Calculated properties

According to r2SCAN, cubic LiScC in #216 (+2% strain along the [111] axis, no transverse cell relaxation) has a calculated band-gap energy of 1.23 eV.
At the DD-RSH-CAM level, rutile SnO2 in #136 (-1% uniaxial strain parallel to [001]) shows a calculated band-gap energy of 4.08 eV. In the lab, unstrained SnO2 (P42/mnm) shows a band gap of 3.6 eV (300 K, optical).
According to GW (G₀W₀@r²SCAN), monoclinic BaHfBi2O8 in #12 has a calculated band-gap energy of 2.01 eV.
At the SCAN0 level, wurtzite BeS ((11-20) plane strained biaxially by -1.5%) shows a calculated band-gap energy of 5.47 eV. Experimentally, unstrained BeS (F-43m) has a band gap of 5.5 eV.
According to HSE06, trigonal BaLu2O3 in #164 has a calculated band-gap energy of 0.00 eV.
According to DD-r²SCANH, rhombohedral FrBe2BO3F2 in #155 ((0001) plane strained biaxially by -1%) has a calculated band-gap energy of 9.88 eV.
According to WC, tetragonal ordered Mg0.5Cd0.5PtIn in #115 ((001) plane strained biaxially by +2%) has a calculated band-gap energy of 0.00 eV.
According to mBJ, monoclinic ordered CdSnP1.5Sb0.5 in #5 ((010) plane strained biaxially by +1.5%) has a calculated band-gap energy of 0.71 eV.